First-principles data

| crystal | symmetry | method | mean atomic volume [Å³/atom] | measured |
|---|---|---|---|---|
| Pt3SnBi2 | P63/mmc | r2SCAN+rVV10 | 21.8 | - |
| CaCoN | P42/mmc | r2SCAN | 14.9 | - |
| Ag12Mo4O17 | P2/m | r2SCAN+U | 14.9 | - |
| SnTaS3 | P1 | r2SCAN+rVV10 | 20.9 | - |
| ScCoPt5Sn | P4/mmm | r2SCAN | 15.6 | - |
| LiCdAl3P4 | P-43m | r2SCAN | 20.0 | - |
| BiSb31O48 | P1 | r2SCANh | 17.1 | - |
| VW12Pb | I4/mmm | r2SCAN | 16.7 | - |
| GeS | Ama2 | r2SCAN+rVV10 | 21.6 | GeS (Pnma): volume = 20.54 Å³/atom (diffraction) |
| CsCl-type LiAu | - | r2SCAN | 14.8 | - |
| HgCl2 | P42/mnm | r2SCAN+rVV10 | 27.5 | HgCl2 (Pnma): volume = 27.37 Å³/atom (diffraction) |
| Cu2TiO3 | C2/m | r2SCAN+U | 11.5 | - |
| SeO2 | Pna21 | vdW-DF-cx | 15.6 | SeO2 (P42/mbc): volume = 14.65 Å³/atom (173 K, diffraction) |
| ScTe2 | Pa-3 | r2SCAN+rVV10 | 29.6 | - |
| Na18MnV5Cl36 | P-1 | HSE06 | 27.8 | - |
| Li8TlPb2BiO12 | P2 | r2SCAN | 10.7 | - |
| Y8(CN2)3N6 | P-31m | HSE06 | 14.8 | - |
| Sr2FeScO5 | Ima2 | r2SCAN+U | 14.3 | - |
| AlGeO2(AsO4) | P1 | r2SCAN | 13.7 | - |
| Zn2TaN3 | Imm2 | HSE06 | 12.6 | - |
| BaSrTa2O7 | Immm | HSE06 | 14.4 | volume = 14.35 Å³/atom (diffraction) |
| BaAg2GeS4 | I-42m | r2SCANh | 23.7 | volume = 23.36 Å³/atom (diffraction) |
| Ni7Ga2O10 | Cm | r2SCAN+U | 9.6 | - |
| Ru7RhGe12 | P-4 | r2SCAN | 15.3 | - |